Computed values

| Compound | Symmetry | Case | experiment | Theory | Remark | Result |
|---|---|---|---|---|---|---|
| GaFeRuCr | F-43m, no. 216 | - | - | PET-OMat-S (machine-learned potential) | - | wavenumber of the lowest-lying optical phonon at the Brillouin zone centre (negative if imaginary) 162.5 cm⁻¹ |
| ordered RbKZnSn₀.₅Si₀.₅ | Amm2, no. 38 | - | - | DFT (r2SCAN) | - | E_f -0.16 eV/atom |
| Ag2SiTe3 | Imm2 | -0.75% uniaxial strain along [100] | - | DFT (r2SCAN) | - | lattice parameter a 4.334 Å; cell parameter along the b axis 13.08 Å; c lattice constant 6.434 Å; mass density 5.706 g/cm³; average nearest-neighbor distance 2.610 Å; shortest Te nearest-neighbour distance 2.496 Å |
| TiCdBaSe₄ | P2₁/m, no. 11 | +2% biaxial strain parallel to (100), zero out-of-plane strain | - | hybrid DFT (HSE06) | - | theoretical band gap 2.30 eV |
| Pb₂AgLaMg | I-4m2, no. 119 | - | - | optB88-vdW | - | E_f -0.26 eV/atom |
| Cu₄ScGd | Pnnm, no. 58 | - | - | DFT (r2SCAN) | doubtful: it includes the strain energy of another functional's geometry | ΔE vs. Pmna order -1.787 meV/atom |
| InCuBa₂O₃S | P4/nmm, no. 129 | - | - | DFT (PBEsol) | - | optical transition energy (median) 5.875 eV |
| PbHg4S3Se2 | Imm2 | - | - | DFT (r2SCAN) | - | electron effective mass m* 0.12 m_0 |
| Co₂Ta | Fd-3m, no. 227 | spin polarization neglected | Co2Ta (α, MgZn2 type, P63/mmc): density = 12.73 g/cm³ (X-ray density, X-ray diffraction); Co2Ta (Fd-3m): a = 6.71 Å (diffraction) | DFT (PBEsol) | - | lattice parameter a 6.636 Å; mass density 13.59 g/cm³; average nearest-neighbor distance 2.481 Å |
| AlAg₇ | Fm-3m, no. 225 | - | - | PET-OMAD-S (machine-learned potential) | - | E_f -0.04 eV/atom |
| Lu2Ni3MnGe4 | P-4m2 | - | - | DFT (LDA) | doubtful: it includes the strain energy of another functional's geometry | E_f -0.62 eV/atom |
| RbBrCl₂ | R-3m, no. 166 | - | - | hybrid DFT (HSE06) | - | lattice parameter a 6.177 Å; c lattice constant 11.70 Å; mass density 3.045 g/cm³; average nearest-neighbor distance 2.653 Å; shortest Br nearest-neighbour distance 2.381 Å; largest Br–ligand distance in the first coordination shell 2.381 Å |
| Al₃B₅N₈ | P-6m2, no. 187 | at a pressure of 6 GPa | - | r²SCAN+D3(BJ) | - | lattice parameter a 2.737 Å; c lattice constant 24.40 Å; mass density 2.591 g/cm³; average nearest-neighbor distance 1.594 Å; shortest B nearest-neighbour distance 1.580 Å; largest B–ligand distance in the first coordination shell 1.580 Å |
| HfSiO4 | F-43m | +1.2% uniaxial strain along [110] | - | DFT (r2SCAN) | - | theoretical smallest valence-to-conduction band gap at the same k-point 5.331 eV |
| Ca2SnPbAsP | P4mm | +1% biaxial strain in the (001) plane | - | DFT (r2SCAN) | - | cell volume per atom 27.7 Å^3/atom |
| Al₆CuRu₂ | C2/c, no. 15 | -1% axial strain in the [010] direction | - | DFT (r2SCAN) | - | density of states within about 0.4 eV of the Fermi energy 0.447 states/eV per atom; strain energy per atom 0.468 meV/atom; applied uniaxial stress (σ > 0 for tension) -0.854 GPa |
| Sn5SiGe6 | P3m1 | - | - | hybrid DFT (HSE06) | doubtful: it includes the strain energy of another functional's geometry | E_f 0.07 eV/atom |
| ReMoSe₄ | - | 2D form | - | DFT (PBEsol) | - | density of states within about 0.2 eV of the Fermi energy 0.425 states/eV per atom |
| C₁₀H₆O₆ | C2/c, no. 15 | at a pressure of 3 GPa | - | SOGGA11 | - | mh* (harmonic average over directions) 2.574 m_0 |
| CdHgZnTe3 | I4mm | at 1 GPa | - | DFT (r2SCAN) | - | cell volume per atom 26.4 Å^3/atom |
| In₃Pd₄Hf | R-3m, no. 166 | - | - | PET-OMAD-S (machine-learned potential) | - | cell volume per atom 17.2 Å^3/atom |
| ZrWS₂Se₂ | P3m1, no. 156 | - | - | r²SCAN+rVV10 | - | density of states within about 0.2 eV of the Fermi energy 0.289 states/eV per atom |
| FeLiCsS₂ | Cmme, no. 67 | ferromagnetic alignment | - | DFT (r2SCAN) | - | largest local spin magnetic moment μ_spin 3.362 μ_B |
| Ni₆AgCo | P2/m, no. 10 | - | - | HSE12s | - | theoretical band gap 0.00 eV |
| GeSi2 | P-3m1 | +2.4% biaxial strain in the (0001) plane | - | rSCAN | - | theoretical smallest valence-to-conduction band gap at the same k-point 0.385 eV |
| Co₂BaCl₆ | P-31m, no. 162 | - | - | hybrid DFT (HSE06) | - | magnetization M 0.67 Bohr magnetons per atom |
| Pd₆Ca₂B | Fm-3m, no. 225 | - | - | DFT (PBEsol) | - | cell volume per atom 15.5 Å^3/atom |
| Pb2Cd3Se3Te2 | R3m | - | - | SevenNet-0 (machine-learned potential) | without LO-TO splitting | highest phonon wavenumber at q = 0 (without LO–TO splitting) 162 cm⁻¹ |
| Hf3NbCN3 | Amm2 | - | - | DFT (PBEsol) | doubtful: two programs disagree under PBEsol | E_f -1.54 eV/atom |
| stibnite Sb2S3 | Pnma | +2.25% shear strain between [001] and [010] | - | r²SCAN+rVV10 | - | mh* (harmonic average over directions) 0.706 m_0 |
| Li₂Ca₂STeF₂ | P4mm, no. 99 | - | - | DFT (LDA) | - | E_f -2.51 eV/atom |
| Ta₄HfC₃N | Cm, no. 8 | - | - | MVS | - | density of states within about 0.2 eV of the Fermi energy 0.404 states/eV per atom |